Calculations on cooperite (platinum(II) sulfide) (using the r²SCAN-relaxed structure) with r²SCAN0 yield a theoretical minimum direct energy gap of 2.72 eV. In the lab, PtS (P42/mmc) shows a band gap of 0.64 eV (thermal gap). Calculations on 2H-gallium(II) sulfide (cell and ions relaxed in r2SCAN+rVV10) with an optimally tuned hybrid with spin-orbit coupling yield a theoretical minimum direct energy gap of 3.20 eV. When it is measured, the smallest direct gap is 3.05 eV. With rVV10, we obtain for α-chromia a theoretical minimum direct energy gap of 1.68 eV. As measured, Cr2O3 (corundum, R-3c) has a smallest direct gap of 3.2 eV (film, 300 K, UV-Vis-IR absorption). With DD-RSH-CAM, we obtain for sodium trititanate [P2_1/m] (using the r²SCAN-relaxed structure) a theoretical minimum direct energy gap of 6.52 eV. Measurements on it find an optical gap of 3.7 eV (pristine, undoped, UV-vis diffuse reflectance). Calculations on hausmannite (manganese(II,III) oxide) (after r2SCAN+U structural relaxation) with LC-ωPBE yield a theoretical minimum direct energy gap of 8.17 eV. Calculations on tetragonal rutile tin dioxide (using the r²SCAN-relaxed structure) with r²SCANh yield a theoretical minimum direct energy gap of 2.65 eV. Experiment gives it a band gap of 3.7 eV (rutile). With r²SCAN0, we obtain for Mn3Al2Si3O12 [Ia-3d] a theoretical minimum direct energy gap of 6.88 eV. Calculations on orthorhombic potassium thioantimonate with DFT (PBEsol) yield a theoretical minimum direct energy gap of 2.17 eV. With evGW0, we obtain for B3 beryllium sulfide (using the r²SCAN-relaxed structure) a theoretical minimum direct energy gap of 7.78 eV. With hybrid DFT (HSE06), we obtain for B1 cesium fluoride (using the r²SCAN-relaxed structure) a theoretical minimum direct energy gap of 7.53 eV. With rVV10, we obtain for brucite Mg(OH)2 [P-3m1] a theoretical minimum direct energy gap of 4.18 eV. With hybrid DFT (HSE06), we obtain for Cs3As [P63cm] (on the r2SCAN+rVV10 structure) a theoretical minimum direct energy gap of 0.71 eV. With GLLB-SC, we obtain for the barium gallium selenide Ba2GaSe4 [P2_1/c] (cell and ions relaxed in r2SCAN+rVV10) a theoretical minimum direct energy gap of 2.22 eV. Experiment gives it a band gap of 1.63 eV (UV/vis/NIR diffuse reflectance). With revPBE, we obtain for NaVSi2O6 [C2/c] a theoretical minimum direct energy gap of 0.32 eV. With B3LYP, we obtain for KIn(TeO3)2 [Pnma] a theoretical minimum direct energy gap of 4.72 eV. Calculations on CsPbI2Br [Pnma] (cell and ions relaxed in r2SCAN+rVV10) with an optimally tuned hybrid with spin-orbit coupling yield a theoretical minimum direct energy gap of 2.03 eV. Calculations on tetragonal thallium monosulfide [I4/mcm] with HSE06+D3 yield a theoretical minimum direct energy gap of 1.38 eV. In experiments on TlS (α-NaFeO2 type, R-3m), the optical gap is 1.0 eV (normal conditions, approximate, optical absorption). With PBE0, we obtain for hexagonal La2O3 [P-3m1] a theoretical minimum direct energy gap of 6.15 eV. In the lab, La2O3 (C-form, Ia-3) shows an optical gap of 5.6 eV (film, onset of strong absorption, UV absorption edge). With hybrid DFT (HSE06), we obtain for cobalt carbonate [R-3c] a theoretical minimum direct energy gap of 4.73 eV. With r²SCANh, we obtain for rock-salt strontium selenide [Fm-3m] (cell and ions relaxed in r2SCAN+rVV10) a theoretical minimum direct energy gap of 3.80 eV. When it is measured, the smallest direct gap is 4.47 eV (NaCl type, single crystal, 2 K, direct gap at X point). Calculations on iridium disulfide [Pnma] with DFT (r2SCAN) yield a theoretical minimum direct energy gap of 0.72 eV. Experimentally, it has an optical gap of 0.9 eV (300 K, direct). With AM05, we obtain for CdCl2-type manganese(II) chloride (remark: it relaxed far from the starting structure) a theoretical minimum direct energy gap of 2.05 eV. Calculations on crocoite (lead chromate) with PBE+D3 (remark: D3 may have made this false) yield a theoretical minimum direct energy gap of 1.91 eV. Measurements on it find a band gap of 2.3 eV. With vdW-DF2, we obtain for perovskite potassium zinc fluoride a theoretical minimum direct energy gap of 4.99 eV. Calculations on rock-salt SrTe [Fm-3m] with B3LYP yield a theoretical minimum direct energy gap of 3.86 eV. When it is measured, the smallest direct gap is 3.6 eV (optical spectroscopy). With B3LYP, we obtain for thorium oxysulfide [P4/nmm] a theoretical minimum direct energy gap of 2.66 eV. As measured, it has an optical gap of 2.22 eV (at an unstated temperature, by optical absorption, on a single crystal). Calculations on the cesium thulium cadmium telluride CsTmCdTe3 [Cmcm] with PBE+D3 (remark: 4f levels left out) yield a theoretical minimum direct energy gap of 1.49 eV. In experiments on it, the band gap is 2.01 eV (orthorhombic). Calculations on cadmoselite (cadmium selenide) with hybrid DFT (HSE06) yield a theoretical minimum direct energy gap of 1.53 eV. In experiments on it, the band gap is 1.7 eV (bulk). With r²SCAN0, we obtain for AgTe [Pnma] (on the r2SCAN+rVV10 structure) a theoretical minimum direct energy gap of 1.61 eV. In experiments on it, the band gap is 0.73 eV (orthorhombic). Calculations on bismuth tellurochloride [P6_3mc] (cell and ions relaxed in r2SCAN+rVV10) with G0W0 from r²SCAN yield a theoretical minimum direct energy gap of 2.13 eV. Experimentally, BiTeCl (P63mc) has a band gap of 0.7 eV (polar hexagonal layered, optical spectroscopy). With DD-r²SCANH with spin-orbit coupling, we obtain for double perovskite cesium sodium bismuth chloride (cell and ions relaxed in r2SCAN+rVV10) a theoretical minimum direct energy gap of 5.52 eV. With PBE0, we obtain for calcite-type iron borate [R-3c] (after r2SCAN+U structural relaxation) a theoretical minimum direct energy gap of 4.44 eV.